Simulation summary

GeSi11 in Fmm2, #42 was studied in r2SCAN, where its lattice constant a equals 3.857 Å, its lattice constant b equals 9.425 Å and its lattice constant c equals 28.37 Å. A germanium-on-vanadium substitution in palmierite-type barium orthovanadate (1 of 8 replaced) was studied in r2SCAN, where its lattice constant a equals 5.802 Å, its lattice constant c equals 21.32 Å, its mean distance from the doped site to its 4 nearest neighbours equals 1.754 Å and its change in volume per atom equals 0.347 %. A zirconium-on-scandium substitution (site 2 of 3) in Sc5GaN6 in C2/m, #12 (1 of 15 replaced) was studied in r2SCAN, where its lattice constant a equals 5.480 Å, its lattice constant b equals 9.501 Å, its lattice constant c equals 5.478 Å, its mean distance from the doped site to its 6 nearest neighbours equals 2.226 Å and its change in volume per atom equals 0.282 %. Experimentally, CsO3Br (R3m) has a = 6.506, c = 8.23 Å (hexagonal). Within HSE06, CsO3Br in R3m, #160 is found to have a lattice constant a of 6.576 Å, a lattice constant c of 8.530 Å, a density of 4.067 g/cm³, a mean distance to the nearest neighbour of 1.971 Å and a shortest distance between two atoms of 1.646 Å. Within r2SCAN+D3(BJ), a lutetium-on-indium substitution (site 1 of 2) in rhombohedral indium monoselenide (1 of 14 replaced) is found to have a lattice constant a of 4.039 Å, a lattice constant c of 25.50 Å, a mean distance from the doped site to its 4 nearest neighbours of 2.751 Å and a change in volume per atom of 1.229 %. Experimentally, Li8N2Te (I41md) has a = 7.214, c = 10.287 Å (293 K, powder X-ray diffraction). Li8N2Te in I41md was studied in r2SCAN, where its lattice constant a equals 7.167 Å and its lattice constant c equals 10.19 Å. Sr4CaAl9 in R-3m, #166 was studied in r2SCAN, where its lattice constant a equals 5.819 Å and its lattice constant c equals 35.58 Å. A beryllium-on-cobalt substitution in C15 NbCo2 (1 of 16 replaced) was studied in r2SCAN, where its lattice constant a equals 6.660 Å, its mean distance from the doped site to its 6 nearest neighbours equals 2.304 Å and its change in volume per atom equals -0.649 %. Within r2SCAN, Mn4As6S3 in R3m, #160 is found to have a lattice constant a of 6.758 Å and a lattice constant c of 16.63 Å. CrPO5 in Cc, #9 was studied in HSE06, where its lattice constant a equals 7.180 Å, its lattice constant b equals 6.929 Å and its lattice constant c equals 7.342 Å. AgCu7 in Fmmm, #69 was studied in r2SCAN, where its lattice constant a equals 5.193 Å, its lattice constant b equals 7.226 Å and its lattice constant c equals 10.41 Å. Within r2SCAN, a cadmium-on-magnesium substitution in Mg2Rh5ZnB2 in P4/mbm, #127 (1 of 8 replaced) is found to have a lattice constant a of 9.352 Å, a lattice constant c of 2.908 Å, a mean distance from the doped site to its 15 nearest neighbours of 2.860 Å and a change in volume per atom of 0.473 %. YGaI4 in C2/m was studied in rVV10, where its lattice constant a equals 15.53 Å, its lattice constant b equals 4.440 Å, its lattice constant c equals 8.057 Å, its density equals 4.584 g/cm³, its mean distance to the nearest neighbour equals 3.073 Å and its mean distance from I to its 3 nearest neighbours equals 3.168 Å. Within r2SCAN, Fe2SnBiO6 in R3 (remark: not the ground state) is found to have a lattice constant a of 5.451 Å and a lattice constant c of 14.25 Å. A lithium-on-magnesium substitution (site 2 of 3) in Mg3Cd3SSe5 in Cm, #8 (1 of 9 replaced) was studied in r2SCAN, where its lattice constant a equals 15.62 Å, its lattice constant b equals 4.217 Å, its lattice constant c equals 10.11 Å, its mean distance from the doped site to its 4 nearest neighbours equals 2.550 Å and its change in volume per atom equals -0.535 %. Within r2SCAN, a silver-on-indium substitution (8-fold site) in In10Sn4Bi in I4/m, #87 (1 of 20 replaced) is found to have a lattice constant a of 11.41 Å, a lattice constant c of 7.120 Å, a mean distance from the doped site to its 8 nearest neighbours of 3.238 Å and a change in volume per atom of -0.018 %. A tungsten-on-indium substitution in wurtzite indium nitride (1 of 18 replaced) was studied in r2SCAN, where its lattice constant a equals 3.556 Å, its lattice constant c equals 5.772 Å, its mean distance from the doped site to its 4 nearest neighbours equals 1.910 Å and its change in volume per atom equals 1.056 %. Within r2SCAN, Sc6Te3SeS2 in C2/m, #12 is found to have a lattice constant a of 6.787 Å, a lattice constant b of 11.77 Å and a lattice constant c of 6.930 Å. Within r2SCAN, CaB2S4 in Cc, #9 is found to have a lattice constant a of 6.471 Å, a lattice constant b of 14.62 Å and a lattice constant c of 6.047 Å. Within PBEsol, Mn substituting for Fe (next to 12 Fe and 2 Si) in Fe2Si in P4/mmm (1 in 16) is found to have a lattice constant a of 2.767 Å, a lattice constant c of 8.167 Å, a mean distance from the doped site to its 14 nearest neighbours of 2.553 Å and a change in volume per atom of -0.120 %. IrCu2O5 in C2/c, #15 was studied in r2SCAN, where its lattice constant a equals 9.624 Å, its lattice constant b equals 5.356 Å and its lattice constant c equals 6.979 Å. Within r2SCAN, a platinum-on-gold substitution in alpha-TiAu (1 of 16 replaced) is found to have a lattice constant a of 3.325 Å, a lattice constant c of 6.071 Å, a mean distance from the doped site to its 14 nearest neighbours of 2.974 Å and a change in volume per atom of -0.305 %. A chromium-on-zinc substitution in wurtzite zinc telluride in P6_3mc, #186 (1 of 18 replaced) was studied in r2SCAN, where its lattice constant a equals 4.311 Å, its lattice constant c equals 7.134 Å, its mean distance from the doped site to its 4 nearest neighbours equals 2.706 Å and its change in volume per atom equals 0.417 %. A selenium-on-bromine substitution in InSnVBr6 in P312, #149 (1 of 18 replaced) was studied in r2SCAN, where its lattice constant a equals 7.125 Å, its lattice constant c equals 6.898 Å, its mean distance from the doped site to its nearest neighbour equals 2.338 Å and its change in volume per atom equals -1.048 %.